Calculated properties

Task: estimate the DFT-r2SCAN result for Cu1 Se2 Zn1 [I-42d].
Answer: E_form -0.47 eV atom⁻¹

Q: What does Boltzmann equation in the hybrid HSE06 give for SrV2O5 [Pmmn]?
A: The κ_C/(κ_P + κ_C) at room temperature (phonon BTE, HSE06) is 4.18 % and the average frequency-normalised phonon broadening at room temperature at the HSE06 level is 1.7 %.

Task: estimate the r²SCAN+rVV10 result for the (0 1 -1) facet of S1 Sb1 Se1 Tl1 [P-1].
Answer: E_surf 0.29 J/m2

Q: What does DFT-r2SCAN give for Ba2OsH6 [Fm-3m]?
A: The K_0 is 46 GPa.

Task: estimate the HSE06+D3 result for In2 S4 Te1 [I4/m].
Answer: computed E_gap 2.43 eV

Task: estimate the DFT-r2SCAN result for the (10-13) facet of Al1 Co2 Si2 [P3m1] (spin-restricted).
Answer: E_surf 2.11 J/m2

Q: What does DFT-HSE06 give for Ga2 Se5 [C2]?
A: The computed E_gap is 2.30 eV.

Q: What does r²SCAN+rVV10 give for nitrogen(III) fluoride [P-3]?
A: The E_form is -0.57 eV atom⁻¹.

Q: What does DFT-r2SCAN give for rock-salt SnS [Fm-3m]?
A: The K_0 is 58 GPa.
In the lab, SnS (Pnma) shows a bulk modulus of 38.68 GPa (polycrystal, 97% dense, ultrasonic speeds).

Task: estimate the DFT-r2SCAN result for B1 scandium monoselenide.
Answer: E_form -1.80 eV atom⁻¹

Q: What does r²SCAN+rVV10 give for Ag3 Li1 O6 Si2 [Pca2_1] (temperature: 150)?
A: The phonon thermal conductivity κ_ph in the direction where it is highest, from the Boltzmann equation with r2SCAN at 150 K is 1.75 W/mK, the average LTC at 150 K excluding isotope scattering, from r2SCAN Boltzmann transport calculations is 1.58 W/mK, the proportion of heat-carrying phonon scattering due to four-phonon interactions in an r2SCAN BTE calculation at 150 K is 8.8 %, the MFP below which phonons contribute 50% of κ_lat at 150 K (r²SCAN, BTE) is 23.5 nm, the lattice thermal conductivity along the a axis at 150 K from the Boltzmann transport equation with r2SCAN is 1.55 W/mK and the r2SCAN lattice thermal conductivity κ_L in the b direction at 150 K from the phonon Boltzmann equation is 1.75 W/mK.

Task: estimate the DFT-r2SCAN result for In7 O12 Sn1 [R-3].
Answer: E_form -1.78 eV atom⁻¹

Task: estimate the r²SCAN+U result for Ag2 Ni1 O4 Pd1 [P2/m].
Answer: theoretical density 7.41 g/cm³ and DOS at the Fermi level 0.022 per eV per atom

Q: What does derived from AMSET without the carriers' screening of phonons (r²SCAN's bands fitted to HSE06's, with spin-orbit coupling), and from the phonons' Boltzmann equation (r²SCAN) give for zinc-blende SnSi (temperature: 300)?
A: The figure of merit zT at 600 K and optimal electron doping, with κ_l scaled from its 300 K value is 0.24.

Q: What does linear response in r²SCAN give for Ba4PtTe [R-3m]?
A: The EPC constant λ calculated with r2SCAN is 0.16.

Q: What does HSE06, on the structure from r²SCAN+U, of the electrons alone, at long wavelengths give for FeTaO4 [I41md]?
A: The refractive index anisotropy (Δn) is 0.104 and the refraction index is 2.287.

Task: estimate the DFT-r2SCAN result for the (10-1) surface of WO3 [P2] (remark: perhaps lowered by a distortion).
Answer: E_surf 0.58 J/m2

Task: estimate the DFT-r2SCAN result for the (1 1 1) facet of scandium trihydride [Fm-3m].
Answer: E_surf 0.47 J/m2

Task: estimate the r²SCAN+rVV10 result for Ga1 Si1 Te1 [R-3m].
Answer: theoretical density 4.69 g/cm³, E_hull (compound itself excluded from the hull) 25 meV/atom and cohesive energy of the solid 3.70 eV atom⁻¹

Q: What does DFT-r2SCAN give for gallium(III) oxide [C2/c]?
A: The magnetic moment is 0.00 μB/atom.

Task: estimate the DFT-r2SCAN result for NaAuO2 [I41/amd].
Answer: atomic volume 12.2 Å3/atom

Task: estimate the HSE06 with spin-orbit coupling where it matters, over all directions result for copper tantalum telluride [P-43m].
Answer: CBM effective mass 1.42 m₀

Q: What does DFT-r2SCAN give for AlB2-type vanadium diboride [P6/mmm] (spin-orbit: if heavy)?
A: The r2SCAN logarithmically averaged phonon energy ħω_log, with the spin-orbit coupling correction if any is 43.9 meV and the electron–phonon coupling constant times mean square phonon energy (r2SCAN, including any spin–orbit correction) is 903 meV².

Task: estimate the DFT-r2SCAN result for VCoAlB6 [Pbam].
Answer: K_0 188 GPa

Q: What does r²SCAN+rVV10 give for Ge1 Mg1 Sb2 [I-42d]?
A: The theoretical density is 4.55 g/cm³, the E_hull (compound itself excluded from the hull) is 93 meV/atom and the cohesive energy of the solid is 2.97 eV atom⁻¹.

Task: estimate the DFT-r2SCAN result for O4 Si1 Sn1 [Cmcm].
Answer: theoretical density 4.96 g/cm³, E_hull (compound itself excluded from the hull) 118 meV/atom and cohesive energy of the solid 5.54 eV atom⁻¹

Task: estimate the DD-RSH-CAM with spin-orbit coupling result for Ca1 Pb4 Te5 [C2/m].
Answer: computed minimum direct energy gap less the fundamental gap with the dielectric-dependent range-separated hybrid DD-RSH-CAM 0.03 eV

Q: What does DFT-PBEsol give for TiNiGe half-Heusler?
A: The atomic volume is 14.6 Å3/atom.

Q: What does DFT-r2SCAN give for Al1 In1 O3 [P6_3/mmc]?
A: The optical permittivity ε_opt is 3.63, the minimum optical phonon frequency at q = 0 is 96 cm-1, the maximum zone-center phonon frequency with LO-TO splitting is 783 cm-1 and the average frequency of the IR-active modes is 348 cm-1.

Task: estimate the DFT-r2SCAN result for Mg2ZnO3 [Immm] (temperature: 300).
Answer: phonon thermal conductivity κ_ph in the direction where it is highest, from the Boltzmann equation with r2SCAN at room temperature 20.08 W/mK, average LTC at room temperature excluding isotope scattering, from r2SCAN Boltzmann transport calculations 17.72 W/mK, proportion of heat-carrying phonon scattering due to four-phonon interactions in an r2SCAN BTE calculation at room temperature 11.3 %, MFP below which phonons contribute 50% of κ_lat at room temperature (r²SCAN, BTE) 210.1 nm, lattice thermal conductivity along the a axis at room temperature from the Boltzmann transport equation with r2SCAN 20.08 W/mK and r2SCAN lattice thermal conductivity κ_L in the b direction at room temperature from the phonon Boltzmann equation 16.44 W/mK

Q: What does DFT-r2SCAN give for the (100) surface of Hf2ZrN4 [Fd-3m]?
A: The VBM depth below vacuum is 4.67 eV.

Task: estimate the DFT-r2SCAN result for K2BiTi2NbO9 [Pmm2].
Answer: atomic volume 12.8 Å3/atom